Compound & Space group & Case & experiment & Method & Remark & Result \\
\hline
SnGeSi3 & C2/m & - & - & r2SCAN & - & hole mass (harmonic mean over directions) 0.155 m_e \\
GaHgCsF$_6$ & P312, no. 149 & [11$\bar{2}$0]–[1$\bar{1}$00] shear strain: +4.5% & - & SCAN0 & - & theoretical band gap 6.2 eV \\
Al$_6$Ga$_2$Fe & P$\bar{6}$2m, no. 189 & magnetic ordering: 120° spiral & - & LDA & - & density of states within about 0.4 eV of the Fermi level 0.354 states/eV per atom; largest spin moment on one atom 0.362 μB \\
Ba2LaRuO6 & R-3 & +1.6% uniaxial strain along [1-100], other dimensions held & unstrained Ba2LaRuO6 (P-1): ordered moment = 1.96 μB (powder, for Ru, neutron diffraction) & vdW-DF2 & - & largest spin moment on one atom 1.911 μB \\
TiSi$_3$O$_8$ & P2/m, no. 10 & ε$_{biax}$ = +1.5% in the (001) plane, all other strains zero & - & PBEsol & - & theoretical band gap 1.2 eV \\
V$_6$GePb & Pm$\bar{3}$, no. 200 & at p = 6 GPa & - & AM05 & - & volume 14 Å³ per atom \\
C$_4$H$_9$NS$_3$ & P2$_1$2$_1$2$_1$, no. 19 & - & - & HSE06+D3 & - & mean electron mass 1.57 electron masses \\
La2Zn3Ag5 & C2 & - & - & PBEsol & - & volume 21 Å³ per atom \\
ordered NaIn$_{0.5}$Ga$_{0.5}$S$_2$ & Amm2, no. 38 & - & - & WC & - & mean electron mass 0.23 electron masses \\
FeBaSbO$_6$ & P312, no. 149 & ferromagnetic & - & PBEsol & - & volume 14 Å³ per atom \\
ZnInCsSe$_2$ & Cmme, no. 67 & - & - & MACE-MPA-0 (machine-learned potential) & - & energy of formation -0.7 eV per atom \\
C$_3$NH$_5$Cl & - & 2D form & - & mBEEF & - & theoretical smallest direct gap 4.737 eV \\
AuCuFe2O4 & P-6m2 & +2.4% biaxial strain in the (0001) plane, other dimensions held & - & r2SCAN & - & largest spin moment on one atom 4.113 μB; mean in-plane stress, positive in tension 6.668 GPa \\
HgPd$_7$ & Fm$\bar{3}$m, no. 225 & - & - & WC & - & volume 15 Å³ per atom \\
AlCs$_2$H$_4$F & P4/mmm, no. 123 & - & - & vdW-DF3-opt1 & doubtful: it includes the strain energy of another functional's geometry & energy of formation -0.9 eV per atom \\
BiMg & P6$_3$/mmc, no. 194 & - & - & r2SCAN & - & mean Fermi velocity 7.158 10⁵ m/s \\